Simulation summary

- Cd3SSeTe in #156: GGA-PBEsol V/N 23.0 Å³ per atom
- strontium bismuth tantalum oxide Sr2BiTaO6 in #87: LAK (remark: doubtful: it includes the strain energy of another functional's geometry) E_f -2.82 eV/atom
- GeZrO4 in R-3m: r²SCAN directionally averaged hole effective mass (harmonic mean) 0.951 m_e
- Heusler Co2MnGa in Fm-3m: DFT-LDA magnetization M 1.04 μB/atom; vs experiment: saturation moment per atom = 1.01 μB (cubic Heusler)
- GeZrTi2O8 in #35: SevenNet-0 (machine-learned potential) E_f -2.73 eV/atom
- VNF in Cmmm: GGA-PBEsol (remark: not the ground state) lattice parameter a 6.268 Å, b lattice parameter 6.962 Å, cell parameter along the c axis 2.872 Å, calculated density 4.449 g/cm3, average nearest-neighbor distance 1.917 Å
- Ni3Sn2Bi2 in Cm, -2% biaxial strain in the (010) plane: DFT-LDA V/N 18.0 Å³ per atom
- Ti-Ta compound TiTa in #141: GGA-PBE calculated VBM–CBM gap 0.00 eV
- magnesium zinc tin oxide MgZnSn2O6 in #146: PET-OMAD-S (machine-learned potential) V/N 11.4 Å³ per atom
- rock-salt ZrN, -2.4% [001] uniaxial strain: GGA-PBE V/N 11.9 Å³ per atom; vs experiment: unstrained ZrN (Fm-3m): volume = 11.99 Å³/atom (diffraction)
- In3As2Sb in #119: revTPSS (remark: doubtful: it includes the strain energy of another functional's geometry) E_f -0.11 eV/atom
- Nb-Mn compound NbMn in #65: GGA-PBE lattice parameter a 3.174 Å, b lattice parameter 4.522 Å, cell parameter along the c axis 4.076 Å, calculated density 8.393 g/cm3, average nearest-neighbor distance 2.583 Å